First-principles data

PBE predicts that neutral V_N in trigonal Ga₂NAs (P3m1, no. 156) (36-atom simulation cell) has a N(E) within ~0.4 eV of EF of 0.164 states/eV per atom. PBEsol predicts that Ag_Na in cubic cesium sodium aluminum chloride (Cs₂NaAlCl₆) (Fm-3m, no. 225) (substituted fraction x = 1/4) has a calculated width of the largest electronic gap close to EF of 3.249 eV and a calculated occupied-unoccupied gap of 3.249 eV. PBEsol predicts that a sheet of rhombohedral InGaSeTe (R3m, no. 160) (2 monolayers) (remark: doubtful) has a conduction band minimum below the vacuum level of 4.62 eV. PBEsol gives the (010) surface of TiTa2NbO8 (Imm2) (6.9 Å film) a WF of 3.88 eV. PBE predicts that the orthorhombic Zr₆CN₅ (010) surface (Cmmm, no. 65) (20.6-Å-thick slab) has a WF of 2.03 eV. PBEsol predicts that a neutral Nb vacancy in NbSi2 (P3212) (27-atom cell, Si-rich) (remark: doubtful: it includes the strain energy of another functional's geometry) has a formation enthalpy of 2.25 eV. PBE predicts that neutral Cuᵢ in trigonal HfSSe (P3m1, no. 156) (27-atom simulation cell) (remark: doubtful) has a total spin magnetic moment of the cell of 0.000 Bohr magnetons and a maximum site-projected spin moment of 0.000 Bohr magnetons. HSE06@PBE gives the monoclinic Ge₂SiN₄ (010) surface (P2₁/m, no. 11) (7.6-Å-thick slab) a calculated minimum direct band gap of 2.100 eV. HSE06@PBE predicts that In substituting for Ga in GaAl3PAs3 (R3m) (1 in 4) has a calculated width of the largest electronic gap close to EF of 1.917 eV and a calculated occupied-unoccupied gap of 1.917 eV. LDA predicts that a neutral S interstitial in LiSbS3 (R3c) (30-atom cell, from the pure elements) (remark: doubtful: it includes the strain energy of another functional's geometry) has a formation enthalpy of -0.42 eV. PBE gives Sn substituting for Si in CsCl-type RuSi (Pm-3m) (1 in 16) a cell parameter a of 2.958 Å, a ⟨dNN⟩ (dopant site, 8-fold coordination) of 2.641 Å and a volume change per atom of 2.282 %. PBE gives a (001)-oriented surface of orthorhombic tin silicide (SnSi₃) (Pmma, no. 51) (slab thickness 11.4 Å, H-passivated) (remark: doubtful: it includes the strain energy of another functional's geometry) a surface energy referenced to the bulk and molecular H₂ of 0.725 J/m^2. PBEsol gives a sheet of Ga₆Se₃TeS₂ a calculated band gap Eg of 2.22 eV. PBEsol gives neutral V_As in chalcopyrite MgSiAs₂ (supercell size: 32 atoms, reference: pure elements) (remark: doubtful) a formation enthalpy of 2.64 eV. PBEsol gives monoclinic nickel cadmium antimonide (NiCdSb₄) (P2₁/c, no. 14) a N(E) within ~0.4 eV of EF of 0.552 states/eV per atom. rev-vdW-DF2 predicts that 2H-SiGe has a formation enthalpy of 0.06 eV per atom. PBEsol predicts that a (111)-oriented surface of cubic calcium fluoride (CaF₂) (Fm-3m, no. 225) (9.2-Å-thick slab) has a calculated minimum direct band gap of 7.111 eV. In experiments on bulk CaF2 (Fm-3m), the smallest direct gap is 12.1 eV (far-UV reflectance). r2SCAN predicts that neutral N_C (next to 2 Nb and 4 Ti) in orthorhombic Ti₂NbCN₂ (Amm2, no. 38) (24-atom simulation cell) has a N(E) within ~0.4 eV of EF of 0.385 states/eV per atom. PBE+D3 gives monoclinic CdGeI₄ (Pm, no. 6) (remark: doubtful: it includes the strain energy of another functional's geometry) a formation enthalpy of -0.72 eV per atom. r2SCAN gives the rhombohedral MgZnSSe (11-20) surface (R3m, no. 160) (6.0-Å-thick slab) a conduction band minimum below the vacuum level of 3.12 eV. HSE06@PBE gives the (110) surface of zinc-blende ZnS (F-43m) (9.5 Å film) a conduction band minimum below the vacuum level of 3.29 eV. In the lab, it shows an electron affinity of 3.8 eV ((110) face, photoemission ionisation energy minus band gap). HSE06@PBE gives the orthorhombic SnGeO₄ (010) surface (Cmmm, no. 65) (6.6-Å-thick slab) a VBM depth below vacuum of 9.07 eV. PET-OMat-S (machine-learned potential) predicts that orthorhombic scandium aluminum nitride (Sc₂AlN₃) (Cmcm, no. 63) has a mean atomic volume of 10.6 Å³ per atom. WC gives orthorhombic Ti₂CuAl intermetallic (Cmmm, no. 65) a N(E) within ~0.4 eV of EF of 0.971 states/eV per atom. PBEsol predicts that krutaite (CuSe₂) has a cell parameter a of 6.048 Å. As measured, it has a = 6.123 Å. PBE predicts that neutral V_Al (4-fold site) in tetragonal SrAl₄ intermetallic (I4/mmm, no. 139) (25-atom simulation cell) has a N(E) within ~0.4 eV of EF of 0.337 states/eV per atom. PBE predicts that tetragonal mercury barium copper oxide (HgBa₂CuO₄) (P4/mmm, no. 123) (remark: doubtful) has a N(E) within ~0.4 eV of EF of 0.091 states/eV per atom. HSE06 gives monoclinic aluminum indium gallium arsenide (Al₂InGa₃As₆) (Cm, no. 8) a calculated band gap Eg of 1.45 eV. PBE gives B_C (site 1 of 3) in monoclinic SnSi₄C₃Ge₂ (Cm, no. 8) (11.1% B-doped) a cell parameter a of 13.04 Å, a b lattice parameter of 3.186 Å, a cell parameter along the c axis of 9.369 Å, a ⟨dNN⟩ (dopant site, 3-fold coordination) of 1.966 Å and a volume change per atom of 1.457 %. revPBE gives neutral V_Ge (next to 2 S and 1 Se) in a sheet of Ge₂SSe (32-atom simulation cell) a WF of 4.61 eV. PBEsol predicts that neutral V_Si (next to 1 Mo, 5 Si and 4 W) in orthorhombic tungsten molybdenum silicide (W₂MoSi₆) (Fmmm, no. 69) (27-atom simulation cell) has a N(E) within ~0.4 eV of EF of 0.355 states/eV per atom. PBE+D3 gives a (100)-oriented surface of tetragonal cesium lithium bromide (CsLiBr₂) (P4/nmm, no. 129) (10.5-Å-thick slab) a conduction band minimum below the vacuum level of 1.85 eV.